Crystal & Symmetry & Case & Method & Result & experiment \\
\hline
GeSi$_{2}$N$_{4}$ & R3m, no. 160 & - & PBEsol & lowest optical phonon at the zone centre (negative if imaginary) 218.2 cm⁻¹; mean electronic relative permittivity 5.791 & - \\
NbV$_{2}$In & Ama2, no. 40 & - & PET-OMat-S (machine-learned potential) & volume 17 Å³/atom & - \\
InAlAsSb & R3m, no. 160 & - & SevenNet-l3i5 (machine-learned potential) & lowest optical phonon at the zone centre (negative if imaginary) 48.88 cm⁻¹ & - \\
cubic cesium germanium iodide & Pm-3m, no. 221 & - & PBEsol & volume 40 Å³/atom & CsGeI3 (R3m): volume 42.79 Å³/atom (293 K, diffraction) \\
B2 IrAl & Pm-3m & - & PET-OMat-S (machine-learned potential) & bulk modulus 229 GPa & - \\
BaPbTi$_{2}$O$_{6}$ & R3m, no. 160 & - & SevenNet-l3i5+D3(BJ) (machine-learned potential) & formation energy -2.8 eV/atom & - \\
Li4NaF5 & I4/mmm & +1.12% shear strain between [001] and [100] & mBJ & calculated band gap 11.5 eV & - \\
ZnHgSeTe & R3m, no. 160 & - & HSE06 & calculated smallest direct gap 0.284 eV & - \\